Computed values

| Crystal | Symmetry | Case | expt. | Theory | Result |
|---|---|---|---|---|---|
| zircon-type ScVO4 | I41/amd | Sb substituting for Sc, 1 in 6 | - | HSE | unit cell dimension a 6.836 Å; lattice parameter c 6.137 Å; average distance from the dopant site to its 8 nearest neighbors 2.327 Å; change in cell volume per atom 2.481 % |
| Heusler Fe2MnSi | - | - | a = 5.671 Å (experiment) | r²SCAN | unit cell dimension a 5.548 Å |